Calculated properties

Nb3TiO8 (space group C222)
functional: PBEsol
average volume per atom: 11.6 Å³/atom

Ca2GaSbO6 (space group P4/mmm)
functional: optB88-vdW
average volume per atom: 12.1 Å³/atom

4H-silicon carbide, initial structure: P63mc
functional: LDA
average volume per atom: 10.1 Å³/atom
lab value: SiC (R3m): volume = 10.36 Å³/atom (diffraction)

Na2CuNbO4 (space group P-6m2)
functional: PBE
average volume per atom: 13.8 Å³/atom

MgZn3O4 (space group P3m1), (0001) in-plane biaxial strain of -0.5%
functional: PET-MAD-S 1.6 (machine-learned potential)
average volume per atom: 11.7 Å³/atom

tetragonal strontium magnesium tungstate, uniaxially strained by -0.8% along [001]
functional: PET-OMat-S (machine-learned potential)
average volume per atom: 12.8 Å³/atom

Ni3GeSi2 (space group P21/m), (001) in-plane biaxial strain of +2%
functional: PBEsol
average volume per atom: 12.0 Å³/atom

Ga5PAs4 (space group I-4), (001) in-plane biaxial strain of +1.5%
functional: PET-OMat-S (machine-learned potential)
average volume per atom: 23.6 Å³/atom

w-boron nitride, under 8 GPa pressure
functional: LDA
average volume per atom: 5.7 Å³/atom
lab value: BN (F-43m) at ambient pressure: volume = 5.91 Å³/atom (diffraction)

clinoenstatite (magnesium metasilicate)
functional: rigid-ion Morse (force field)
average volume per atom: 10.7 Å³/atom
lab value: volume = 10.45 Å³/atom (diffraction)

Sr2HfRuO6 (space group I4/m)
functional: MACE-MPA-0 (machine-learned potential)
average volume per atom: 13.3 Å³/atom

Ga2PAs (space group Pmc21)
functional: PBE
average volume per atom: 22.2 Å³/atom

rock-salt potassium fluoride
functional: PBE+D3
average volume per atom: 19.5 Å³/atom
lab value: volume = 19.11 Å³/atom (diffraction)

TaWMo2Se8 (space group P-6m2)
functional: PBE+D3(BJ)
average volume per atom: 20.2 Å³/atom

NbMn2 (space group P63/mmc), uniaxially strained by -0.5% along [11-20]
functional: PBE
average volume per atom: 13.1 Å³/atom

fluorite-type copper dialuminide
functional: PBEsol
average volume per atom: 15.7 Å³/atom
lab value: CuAl2 (I4/mcm): volume = 14.96 Å³/atom (diffraction)